Calculated properties

hexagonal Ni₃In
functional: r²SCAN
ΔEf: -0.06 eV atom⁻¹
measured: formation enthalpy = -46.93 kJ/mol (298.15 K, experimental value quoted from Schmid)

rhombohedral Ga₄Al₃As₇ in R3m, No. 160
functional: r²SCAN
ΔEf: -0.53 eV atom⁻¹

BaCaZnAs2 in Cmc21
functional: mBEEF
remark: doubtful: it includes the strain energy of another functional's geometry
ΔEf: -1.12 eV atom⁻¹

tetragonal Ti₃WIr₂ in P4/mmm, No. 123
functional: MACE-MPA-0 (machine-learned potential)
ΔEf: -0.63 eV atom⁻¹

HfV3Si2C2 in P3m1
functional: HSE06
ΔEf: -0.65 eV atom⁻¹

orthorhombic CaZn₂ in Imma, No. 74
functional: OFR2
remark: doubtful: it includes the strain energy of another functional's geometry
ΔEf: -0.30 eV atom⁻¹
measured: formation enthalpy = -22.5 kcal/mol, or -0.325 eV/atom (298 K)

trigonal ZrVI₆ in P3̄1m, No. 162
functional: mBEEF
remark: not the ground state; doubtful: it includes the strain energy of another functional's geometry
ΔEf: -1.09 eV atom⁻¹

HfZr3C in Pm-3m
functional: BEEF-vdW
ΔEf: -0.26 eV atom⁻¹

AuBiO2 in C2/m
functional: HSE06
ΔEf: -0.65 eV atom⁻¹

LiFeBr4 in I-4
functional: HSE06
ΔEf: -1.17 eV atom⁻¹

Zr2B in R3m
functional: LDA
remark: doubtful: it includes the strain energy of another functional's geometry
ΔEf: -0.47 eV atom⁻¹

Mn2Co3In in Cmmm
functional: PET-OMat-S (machine-learned potential)
ΔEf: 0.05 eV atom⁻¹

trigonal Hf₂Ti₃NbN₆ in P3̄m1, No. 164
functional: r²SCAN
ΔEf: -1.77 eV atom⁻¹

monoclinic Ca₃Pb₆BiSb₂ in C2/m, No. 12
functional: GGA-PBEsol
ΔEf: -0.41 eV atom⁻¹

Zr3TiSe8 in Cm
functional: AM05
remark: doubtful: it includes the strain energy of another functional's geometry
ΔEf: -1.20 eV atom⁻¹

orthorhombic NiBiSe in Pmn2₁, No. 31
functional: optPBE-vdW
ΔEf: -0.23 eV atom⁻¹

hexagonal Sr₂Ga₃Al in P6̄m2, No. 187
functional: r2SCAN-L
ΔEf: -0.52 eV atom⁻¹

PbHg2ZnS4 in R3m
functional: PET-OMat-S (machine-learned potential)
ΔEf: -0.32 eV atom⁻¹

tetragonal Co₂AlGe in P4/mmm, No. 123
functional: SevenNet-0 (machine-learned potential)
ΔEf: -0.41 eV atom⁻¹

tetragonal SrZn₂SnSi in I4mm, No. 107
functional: PET-OMat-S (machine-learned potential)
ΔEf: -0.29 eV atom⁻¹

monoclinic Y₆P₃Te₂S in C2/m, No. 12
functional: HSE06
ΔEf: -1.88 eV atom⁻¹

monoclinic Cd₃Pt₆CoNi₂ in C2/m, No. 12
functional: HSE06
remark: doubtful
ΔEf: -0.36 eV atom⁻¹

YGe2TaO8 in I-4
functional: GGA-PBEsol
ΔEf: -2.48 eV atom⁻¹

monoclinic SiC₃N₄ in Pm, No. 6
functional: RPA@r2SCAN
ΔEf: 0.35 eV atom⁻¹

cubic MgZnIn₄O₈ in F4̄3m, No. 216
functional: GGA-PBEsol
ΔEf: -1.75 eV atom⁻¹

triclinic Al₃GaTe₆ in P1, No. 1
functional: r²SCAN
ΔEf: -0.51 eV atom⁻¹

tetragonal SrPt₃Ga₄ in P4/mmm, No. 123
functional: r²SCAN
ΔEf: -0.79 eV atom⁻¹

orthorhombic MnIr₅ in Cmmm, No. 65
functional: GGA-PBEsol
ΔEf: -0.10 eV atom⁻¹

tetragonal Rh₂CuSi₂ in P4/mbm, No. 127
functional: SevenNet-0 (machine-learned potential)
ΔEf: -0.61 eV atom⁻¹

orthorhombic NbNi₂ in Immm, No. 71
functional: r²SCAN
ΔEf: -0.21 eV atom⁻¹

cubic Ti₆Al₂O in Fm3̄m, No. 225
functional: MACE-MPA-0 (machine-learned potential)
ΔEf: -0.84 eV atom⁻¹

orthorhombic La₂Pt₂Zn in Immm, No. 71
functional: r²SCAN
ΔEf: -1.02 eV atom⁻¹